Simulation summary

| crystal | space group | method | volume per atom [Å^3/atom] | experiment |
|---|---|---|---|---|
| TaCoGe2 | P4/nmm | HSE06 | 14.4 | - |
| Pb2NbSnO6 | P4/mmm | AM05 | 13.7 | - |
| HfRh5 | Cmmm | PBEsol | 14.5 | - |
| CsAgBr2 | P4/nmm | PBEsol+D3(BJ) | 32.0 | CsAgBr2 (Cmcm): volume = 33.86 Å³/atom (diffraction) |